First-principles data

With r²SCAN, harmonic, we obtain for Sc$_3$Ru$_3$GeSi$_2$ [P$\bar{6}$2m, no. 189] (element: Ge) a r2SCAN frequency of the lowest optical mode at Γ (negative values denote imaginary frequencies) of 135 cm^-1, a r2SCAN wavenumber of the highest optical mode at Γ excluding the non-analytical term of 402 cm^-1, a lowest r2SCAN phonon frequency at zone-boundary points q = G/2 (negative if imaginary) of 85 cm^-1, a frequency of the most unstable phonon mode from r2SCAN (negative, or 0 if all modes are stable) of 0 cm^-1, a max. phonon freq. (r2SCAN) of 402 cm^-1 and an average phonon frequency ⟨ω⟩ calculated with r2SCAN of 227 cm^-1. Calculations on Sc$_2$TeS$_2$ [Immm, no. 71] with r²SCAN+rVV10 yield a phonon thermal conductivity κ$_{ph}$ in the direction where it is highest, from the Boltzmann equation with r2SCAN at 300 K of 7.85 W/m·K. With r²SCAN+rVV10, we obtain for a (110)-oriented surface of TaRu$_3$C [Pm$\bar{3}$m, no. 221] a vacuum work function of 4.40 eV. With HSE06, we obtain for Si$_2$TeS$_3$ [P222$_1$, no. 17] a calculated band-gap energy of 2.31 eV. With r²SCAN+DMFT at 600 K with no U on the anions, paramagnetic, from the conductivity under 0.5 eV, we obtain for LiMn$_3$Te$_4$ [Pm$\bar{3}$m, no. 221] (double counting: following, bands: r2scan, kelvin: 600, wavelength: 5000) a DMFT plasma frequency from the optical conductivity below 0.5 eV of 2.52 eV. With r²SCAN+D4, we obtain for LaBiTe$_5$ [Cmcm, no. 63] a hyperbolic bandwidth of 0.84 eV, a C* (CIE L*C*h) of 3, a CIELAB lightness of 82, a color coordinate a* of 0.00, a b* color value (+ yellow, − blue) of 3 and a lowest plasma energy ħω_p over all polarisations of 0.13 eV. With r2SCAN, we obtain for DyMg$_2$Zn [F$\bar{4}$3m, no. 216] an incompressibility of 53 GPa. With r²SCAN with independent particles and HSE06's gap, we obtain for CuHgTeI [Pmma, no. 51] a spread in the absorption edge across light polarizations of 0.20 eV, an independent-particle electronic dielectric constant of 7.51, a photovoltaic efficiency limit for an absorber thickness of 30 nm of 8.7 % and an α(589 nm) of 0.47 per μm. With DD-r²SCANH with spin-orbit coupling, we obtain for ScSbS$_3$ [Pnma, no. 62] a smallest vertical gap relative to the band gap E$_g$, both from DD-r2SCANH of 0.08 eV. Calculations on delafossite CuAlO$_2$ [R$\bar{3}$m, no. 166] with r²SCAN+U yield an atomic volume of 9.9 A^3/atom. In the lab, CuAlO2 (R-3m) shows a volume of 10.04 Å³/atom (diffraction). Calculations on MgAl5 [Cmcm] with r2SCAN yield a hyperbolic bandwidth of 0.00 eV, a C* (CIE L*C*h) of 0.0, a CIELAB lightness of 97, a color coordinate a* of 0.00, a b* color value (+ yellow, − blue) of 0.0 and a lowest plasma energy ħω_p over all polarisations of 8.18 eV. With r2SCAN, we obtain for Sc$_8$O$_7$N [Pmmm, no. 47] an atomic volume of 11.0 A^3/atom. With Boltzmann equation in r²SCAN+U, we obtain for NiMnO$_2$ [R$\bar{3}$m, no. 166] (temperature: 300) (remark: without scattering by spins) an average lattice thermal conductivity at 300 K (r2SCAN+U) of 18.3 W/m·K, a smallest principal value of the lattice thermal conductivity tensor at 300 K from the Boltzmann transport equation with r²SCAN+U of 17.52 W/m·K and a r2SCAN+U Boltzmann-transport phonon thermal conductivity anisotropy factor (highest/lowest direction) at T = 300 K of 1.13. Calculations on PbSn2As2 [R-3m] with r2SCAN yield a root-mean-square Fermi speed ⟨v_F²⟩^(1/2) of 8.73 10⁵ m/s, an unscreened plasma frequency along a of 3.99 eV, a plasma frequency for light polarized along b of 3.99 eV and an ω$_p$ (E ∥ c) of 4.96 eV. With phonons at Γ and the response to a field (r²SCAN+rVV10), we obtain for ScInSe2 [R-3m] (temperature: 600, bands: hse06, carriers: holes, doping: 19) a static dielectric constant used in AMSET of 40.7 and a polar phonon effective energy ħω_eff of 19 meV. Calculations on Ag3Cd2In [P2/c] with r2SCAN yield an incompressibility of 81 GPa.